Computed values

Crystal & Space group & System & Theory & Remark & Result & lab value \\
\hline
orthorhombic VCsF4 & Pmmn, #59 & - & PBE+U & - & maximum local spin moment 1.890 μ_B & - \\
hexagonal Ni2Cs3F9 & P63/mmc, #194 & - & DFT (r2SCAN) & - & maximum local spin moment 1.010 μ_B & - \\
orthorhombic Ni2EuSi & Pnma, #62 & - & PBE+U & - & maximum local spin moment 6.690 μ_B & - \\
NiCoO4 & - & nanosheet & DFT (r2SCAN) & - & maximum local spin moment 0.881 μ_B & - \\
NiWO4 & P2/c & +3% uniaxial strain along [100], other dimensions held & BLYP & not the ground state & maximum local spin moment 1.572 μ_B & unstrained NiWO4 (P2/c): ordered moment 2.25 μB (single crystal, for Ni, single-crystal neutron diffraction) \\
nickel(II) fluoride & - & nanosheet & PW91+U & - & maximum local spin moment 1.851 μ_B & - \\
CdMnTe2 & Cm & +1.5% shear strain between [100] and [010] & DFT (PBEsol) & - & maximum local spin moment 4.116 μ_B; strain energy 0.290 meV atom⁻¹; tangential stress 0.196 GPa & - \\
orthorhombic TiWHfO6 & Imm2, #44 & - & DFT (PBE) & doubtful & maximum local spin moment 0.858 μ_B & - \\
orthorhombic Nb2FeRbO7 & Pmc21, #26 & - & DFT (r2SCAN) & - & maximum local spin moment 4.050 μ_B & - \\
rhombohedral Bi2V2SrO7 & R32, #155 & - & PBE+U & - & maximum local spin moment 1.820 μ_B & - \\
trigonal ZnMnSe2 & P3m1, #156 & - & AM05 & - & maximum local spin moment 4.643 μ_B & - \\
Rb4Fe2O5 & C2/c & - & DFT (r2SCAN) & - & maximum local spin moment 3.840 μ_B & - \\
murdochite-type Ni6MnO8 & Fm-3m & - & SCAN & not the ground state & maximum local spin moment 2.749 μ_B & - \\
triclinic Cr3MoCa4O12 & P1, #1 & - & PBE+U & - & maximum local spin moment 2.840 μ_B & - \\
cubic Ni5CoO8 & F-43m, #216 & - & DFT (r2SCAN) & - & maximum local spin moment 2.920 μ_B & - \\
cubic europium(II) oxide & Fm-3m, #225 & - & hybrid DFT (HSE06) & - & maximum local spin moment 6.706 μ_B & ordered moment 6.9 μB (rock salt, for Eu) \\